Computed values

Formula  Symmetry  Method  Remark  Theoretical band gap Eg [eV]  expt.
Cs₂KBiCl₆  P2₁/c, No. 14  DD-RSH-CAM with spin-orbit coupling  -  5.66  Cs2KBiCl6 (Fm-3m): optical gap = 3.35 eV (powder, diffuse reflectance)
wurtzite AlP  P63mc  DD-r2SCANH  -  2.95  AlP (F-43m): band gap = 2.45 eV (300 K, indirect)
MgHgO2  P63/mmc  HSE  -  3.14  -
TlCuS  P4/nmm, No. 129  r2SCAN+rVV10  -  0.27  -
PbSb2O6-type CaSb₂O₆  -  HSE  -  4.78  band gap = 5.0 eV (powder, optical)
SrSn₃S₄  Cm, No. 8  r²SCAN  -  1.35  -
MgZnF4  Cmmm  GW (G0W0 from r2SCAN)  -  9.89  -
Pb₂CdTeO₆  P2₁/c, No. 14  r²SCAN  -  2.44  -
La₄C₂Cl₅  Immm, No. 71  r2SCAN+rVV10  -  0.00  -
LaAg₃O₆  C2/m, No. 12  r2SCAN+rVV10  -  0.75  -
PaPt  Pm-3m, No. 221  GGA-PBE  -  0.00  -
LuInS₃  R-3, No. 148  HSE  -  2.82  -
La3Ta2N6  C2/m  r²SCAN  -  0.00  -
WC-type MoN  P-6m2  r2SCAN+rVV10  -  0.00  MoN (phase not stated): band gap = 0 eV (a metal, no gap)
Sc₂AsI₂  R-3m, No. 166  optB86b-vdW  -  0.00  -
Tm₃Ni₂In₄  P-62m, No. 189  r²SCAN  4f levels left out  0.00  -